DD-r2SCANH predicts that Ba2YAu5S6 (space group C2/m) has a computed band gap of 1.5 eV.

HSE06+D3(BJ) predicts that CrIrSe (space group Cmcm) has a computed band gap of 0.0 eV.

PBEsol gives Zr2Pt2GaSb (space group I-42d) (at 1 GPa) a computed band gap of 1.1 eV.

HISS+SOC gives Cd2ZnSe3 (space group P3m1) (constrained to the Cd2ZnS3 lattice) a computed band gap of 2.2 eV. In the lab, unstrained Cd2ZnSe3 (alloy, P63mc) shows a band gap of 1.99 eV (295 K, photoluminescence).

M06-SX predicts that α-AgGaO2 (at 10 GPa) has a computed band gap of 2.6 eV. Experiment gives AgGaO2 (R-3m) at ambient pressure an optical gap of 2.4 eV (powder, optical onset).

r²SCAN predicts that Ga7P2N4Sb (space group R3m) has a computed band gap of 0.0 eV.

WC predicts that RbCsS (space group F-43m) has a computed band gap of 2.1 eV.

AM05 predicts that Rb2Li2ThO4 (space group C2/m) (+0.75% equibiaxial strain in (010)) has a computed band gap of 3.6 eV.

r2SCAN50+SOC predicts that La2Pd2O5 (space group P42/m) (sheared by +4.5% between the [001] and [110] axes) has a computed band gap of 6.6 eV.

B3LYP+SOC gives Ge7S5SeTe (space group R3m) a computed band gap of 0.8 eV.

HSE06 predicts that Ba2CdC3N6 (space group C2/m) has a computed band gap of 3.9 eV.

HSEsol gives CGe2Si5 (space group R3m) a computed band gap of 0.0 eV.

LDA gives In6N2P2SbAs (space group P1) a computed band gap of 0.0 eV.

HSE06 predicts that Hg2ZnSe3 (space group Cm) has a computed band gap of 0.3 eV.

HSE06 gives ScAuGe (space group P63mc) ([11-20] axis strained by +1%, remaining dimensions unchanged) a computed band gap of 0.0 eV.

M08-SO gives AuGaTe2 (space group P1) a computed band gap of 2.6 eV.

TPSSh predicts that LiH (space group R3m) has a computed band gap of 4.3 eV.

PBE0-1/3 predicts that Ba3Al4O9 (space group R-3m) has a computed band gap of 7.2 eV.

LAK gives Cd5S3Te2 (space group I-4m2) (-2.25% uniaxial strain along [001]) a computed band gap of 1.2 eV. Experimentally, CdS0.6Te0.4 (alloy) has an optical gap of 1.54 eV (film, direct allowed transition, Tauc plot).

rVV10 predicts that ZrPt2S3Se3 (space group P3m1) has a computed band gap of 0.2 eV.

AM05 predicts that SnC (space group P42/mnm) has a computed band gap of 1.1 eV.

HSE06+D3(BJ) predicts that Sb4Se3 (space group Pnma) (at 0.5 GPa) has a computed band gap of 1.7 eV.

HSE06 predicts that YAl2Ga2N5 (space group R3m) (constrained to the ScAl2Ga2N5 lattice) has a computed band gap of 3.4 eV.

HISS gives defect chalcopyrite CdGa2S4 (space group I-4) a computed band gap of 3.9 eV. Measurements on it find a band gap of 3.58 eV (reflection spectra).